First-principles data

| Crystal | Symmetry | Method | Atomic volume [Å³/atom] | experiment |
|---|---|---|---|---|
| CsScBrCl2 | P4/mmm | PBEsol | 28 | - |
| tetragonal potassium bismuth sulfide | P4/mmm | PBEsol | 25 | KBiS2 (R-3m): volume = 27.18 Å³/atom (293 K, diffraction) |
| iridium | - | PBEsol | 14 | volume = 14.15 Å³/atom (diffraction) |
| triclinic Al<sub>2</sub>Ga<sub>4</sub>PN<sub>5</sub> | P1 | PBEsol | 12 | - |